Computed values

Task: estimate the B3LYP result for CsAg$_5$Te$_3$ (space group P4$_2$/mnm).
Answer: average volume per atom 31.8 Å3/atom
Measurements on it find a volume of 27.51 Å³/atom (diffraction).

Q: What does PBE+D3 give for NdScO3 (space group Pnma)?
A: The average volume per atom is 12.9 Å3/atom.
Experiment gives it a volume of 12.91 Å³/atom (diffraction).